Computed values

| Compound | Space group | Case | Theory | Result | measured |
|---|---|---|---|---|---|
| Sc4AlN5 | Immm | +2.4% biaxial strain in the (010) plane | PBEsol | a 3.174 Å; unit-cell parameter b 4.373 Å; unit cell dimension c 15.85 Å; ρ 4.179 g/cm³; nearest-neighbor distance averaged over all atoms 2.182 Å; shortest bond length from N to its first coordination sphere 2.170 Å | - |
| rutile-type O2Si | - | - | r2SCAN | a 4.185 Å; unit cell dimension c 2.669 Å; ρ 4.269 g/cm³; nearest-neighbor distance averaged over all atoms 1.760 Å | a = 4.18, c = 2.668 Å (rutile type, single crystal, single-crystal XRD), density = 4.28 g/cm³ (stishovite, 298 K, crystallographic) |
| Ga5In3S2Se6 | P3m1, no. 156 | +1% (0001) biaxial strain | r2SCAN+D3(BJ) | a 3.846 Å; unit cell dimension c 32.41 Å; ρ 4.924 g/cm³; nearest-neighbor distance averaged over all atoms 2.500 Å; shortest bond length from In to its first coordination sphere 2.514 Å; d_max from In to its first coordination shell 2.783 Å | - |
| O6RuSr2Ta | P4/mmm, no. 123 | - | r2SCAN | a 4.004 Å; unit cell dimension c 7.981 Å; ρ 7.179 g/cm³; nearest-neighbor distance averaged over all atoms 2.119 Å; shortest bond length from Sr to its first coordination sphere 2.671 Å; d_max from Sr to its first coordination shell 2.991 Å | - |
| Li6MnO5 | I4mm, no. 107 | - | PBE+U | a 6.677 Å; unit cell dimension c 4.695 Å | - |
| Mn3NNi | P4/mmm, no. 123 | -1% strain applied along the [110] axis | PBEsol | a 3.681 Å; unit cell dimension c 3.736 Å; ρ 7.792 g/cm³; nearest-neighbor distance averaged over all atoms 1.995 Å; shortest bond length from N to its first coordination sphere 1.840 Å; d_max from N to its first coordination shell 1.868 Å | - |
| BrCl3Li4 | C2/m, no. 12 | +2.4% (010) biaxial strain | PBEsol | a 12.37 Å; unit-cell parameter b 3.601 Å; unit cell dimension c 6.472 Å; ρ 2.504 g/cm³; nearest-neighbor distance averaged over all atoms 2.553 Å; shortest bond length from Li to its first coordination sphere 2.519 Å | - |
| hexagonal Mg2Ni | P6_222, no. 180 | +0.5% (11-20) biaxial strain | PBEsol | a 5.156 Å; unit cell dimension c 13.14 Å; ρ 3.549 g/cm³; nearest-neighbor distance averaged over all atoms 2.620 Å; shortest bond length from Ni to its first coordination sphere 2.562 Å; d_max from Ni to its first coordination shell 2.663 Å | unstrained Mg2Ni (Mg2Ni type, P6222): density = 3.46 g/cm³; unstrained Mg2Ni (P6222): a = 5.205, c = 13.236 Å (diffraction) |
| Al2AsInSb2 | P3m1, no. 156 | at p = 6 GPa | r2SCAN | a 4.230 Å; unit cell dimension c 10.33 Å; ρ 5.054 g/cm³; nearest-neighbor distance averaged over all atoms 2.524 Å; average distance from the Al site to its 4 nearest neighbors 2.569 Å | - |
| InAlO3 | P63/mmc | - | PBEsol | a 3.256 Å; unit cell dimension c 11.91 Å; ρ 5.767 g/cm³; nearest-neighbor distance averaged over all atoms 1.940 Å; shortest bond length from In to its first coordination sphere 2.174 Å; d_max from In to its first coordination shell 2.174 Å | - |
| AuCuO | Cmme, no. 67 | - | LDA | a 6.022 Å; unit cell dimension c 4.174 Å; ρ 10.68 g/cm³; nearest-neighbor distance averaged over all atoms 1.882 Å; shortest bond length from O to its first coordination sphere 1.812 Å | - |
| InI3 | P21/c | -3% biaxial strain in the (001) plane | r2SCAN+D3(BJ) | a 9.573 Å; unit-cell parameter b 5.938 Å; unit cell dimension c 12.59 Å; ρ 4.818 g/cm³; nearest-neighbor distance averaged over all atoms 2.716 Å; shortest bond length from In to its first coordination sphere 2.668 Å | unstrained InI3 (monoclinic, P21/c): density = 4.69 g/cm³ (298 K) |
| C2NbTa | P-6, no. 174 | - | PBEsol | a 5.243 Å; unit cell dimension c 6.004 Å; ρ 10.38 g/cm³; nearest-neighbor distance averaged over all atoms 2.156 Å; shortest bond length from Nb to its first coordination sphere 2.153 Å; d_max from Nb to its first coordination shell 2.187 Å | - |
| F2NaNiO | P-1, no. 2 | - | PBE+U | a 7.606 Å; unit-cell parameter b 7.761 Å; unit cell dimension c 9.992 Å | - |
| S2SeZn3 | C222, no. 21 | +2.4% strain applied along the [010] axis | PBE | a 3.817 Å; unit-cell parameter b 6.924 Å; unit cell dimension c 8.800 Å; ρ 4.844 g/cm³; nearest-neighbor distance averaged over all atoms 2.419 Å; shortest bond length from S to its first coordination sphere 2.395 Å | - |
| Cd2MnRh | Fm-3m, no. 225 | - | PBE | a 6.502 Å; ρ 9.245 g/cm³; nearest-neighbor distance averaged over all atoms 2.816 Å; shortest bond length from Cd to its first coordination sphere 2.816 Å; d_max from Cd to its first coordination shell 2.816 Å | - |
| F11Mn6O | Amm2, no. 38 | - | PBE+U | a 3.282 Å; unit-cell parameter b 7.067 Å; unit cell dimension c 20.77 Å | - |
| AuBi4Co | C2/m, no. 12 | - | rev-vdW-DF2 | a 13.10 Å; unit-cell parameter b 3.346 Å; unit cell dimension c 7.105 Å; ρ 12.09 g/cm³; nearest-neighbor distance averaged over all atoms 2.903 Å; angle between the a and c axes of the conventional cell 105.6 ° | - |
| Ruddlesden–Popper Li2Nb2O7Sr | I4/mmm, no. 139 | - | PBE | a 3.979 Å; unit cell dimension c 18.35 Å; ρ 4.564 g/cm³; nearest-neighbor distance averaged over all atoms 2.046 Å; shortest bond length from Nb to its first coordination sphere 1.881 Å; d_max from Nb to its first coordination shell 2.111 Å | a = 3.958, c = 18.011 Å (diffraction) |
| MgO4Zn3 | Amm2, no. 38 | -3.6% (010) biaxial strain | PBEsol | a 3.146 Å; unit-cell parameter b 8.107 Å; unit cell dimension c 7.510 Å; ρ 4.931 g/cm³; nearest-neighbor distance averaged over all atoms 1.919 Å; shortest bond length from Mg to its first coordination sphere 1.898 Å | - |
| Ge3Si | R-3m, no. 166 | +1% (0001) biaxial strain | PBEsol | a 4.005 Å; unit cell dimension c 38.67 Å; ρ 4.562 g/cm³; nearest-neighbor distance averaged over all atoms 2.429 Å; shortest bond length from Ge to its first coordination sphere 2.406 Å; d_max from Ge to its first coordination shell 2.454 Å | - |
| Cl2MgNa4Te2 | I4/mmm, no. 139 | -1.5% strain applied along the [110] axis | PBE | a 5.854 Å; unit cell dimension c 13.80 Å; ρ 3.108 g/cm³; nearest-neighbor distance averaged over all atoms 2.791 Å; shortest bond length from Cl to its first coordination sphere 2.600 Å; d_max from Cl to its first coordination shell 2.968 Å | - |
| CuIn5Se8 | P-42m | -2% biaxial strain in the (001) plane | PBEsol | a 5.637 Å; unit cell dimension c 11.67 Å; ρ 5.684 g/cm³; nearest-neighbor distance averaged over all atoms 2.522 Å; shortest bond length from Cu to its first coordination sphere 2.413 Å; d_max from Cu to its first coordination shell 2.413 Å | - |
| MoNi2Sn | Fm-3m, no. 225 | - | PBEsol | a 6.052 Å; ρ 9.948 g/cm³; nearest-neighbor distance averaged over all atoms 2.621 Å; shortest bond length from Ni to its first coordination sphere 2.621 Å; d_max from Ni to its first coordination shell 2.621 Å | - |
| Al3GaSb4 | R3m, no. 160 | -1.5% (0001) biaxial strain | PBE | a 4.339 Å; unit cell dimension c 43.45 Å; ρ 4.484 g/cm³; nearest-neighbor distance averaged over all atoms 2.671 Å; shortest bond length from Ga to its first coordination sphere 2.670 Å; d_max from Ga to its first coordination shell 2.687 Å | - |
| kochkarite (Bi4PbTe7) | - | +2.4% strain applied along the [11-20] axis | PBE+D3(BJ) | a 4.423 Å; unit cell dimension c 23.65 Å; ρ 7.915 g/cm³; nearest-neighbor distance averaged over all atoms 3.121 Å; shortest bond length from Pb to its first coordination sphere 3.211 Å; d_max from Pb to its first coordination shell 3.221 Å | unstrained Bi4PbTe7 (kochkarite, P-3m1): a = 4.416 Å, density = 7.89 g/cm³ (calculated from X-ray cell) |
| ScSe | P-3m1, no. 164 | +1% (0001) biaxial strain | PBE+D3(BJ) | a 3.796 Å; unit cell dimension c 21.13 Å; ρ 4.682 g/cm³; nearest-neighbor distance averaged over all atoms 2.661 Å; shortest bond length from Se to its first coordination sphere 2.595 Å; d_max from Se to its first coordination shell 2.807 Å | - |
| GeHfMn | P-62m, no. 189 | +1.5% strain applied along the [0001] axis | PBEsol | a 6.494 Å; unit cell dimension c 3.823 Å; ρ 10.92 g/cm³; nearest-neighbor distance averaged over all atoms 2.560 Å; shortest bond length from Mn to its first coordination sphere 2.456 Å; d_max from Mn to its first coordination shell 3.037 Å | unstrained GeHfMn (P-62m): a = 6.699, c = 3.803 Å |
| HfPtSi | Pnma, no. 62 | -1% (001) biaxial strain | PBEsol | a 6.460 Å; unit-cell parameter b 3.826 Å; unit cell dimension c 7.552 Å; ρ 14.29 g/cm³; nearest-neighbor distance averaged over all atoms 2.541 Å; shortest bond length from Hf to its first coordination sphere 2.699 Å | HfPtSi (Pnma): a = 6.549, b = 3.883, c = 7.506 Å (diffraction, on the paper's own axes) |
| W2Cr | P-3m1 | - | PBE | a 2.905 Å; unit cell dimension c 6.200 Å; ρ 15.38 g/cm³; nearest-neighbor distance averaged over all atoms 2.593 Å | - |
| CoFeGa4O8 | F-43m, no. 216 | at p = 9 GPa | PBEsol | a 8.237 Å; ρ 6.199 g/cm³; nearest-neighbor distance averaged over all atoms 1.946 Å; average distance from the Co site to its 4 nearest neighbors 1.934 Å | - |
| Ge3Ni4Si | P2_1/m, no. 11 | -0.8% (010) biaxial strain | LDA | a 5.204 Å; unit-cell parameter b 3.406 Å; unit cell dimension c 11.21 Å; ρ 8.038 g/cm³; nearest-neighbor distance averaged over all atoms 2.285 Å; shortest bond length from Ni to its first coordination sphere 2.249 Å | - |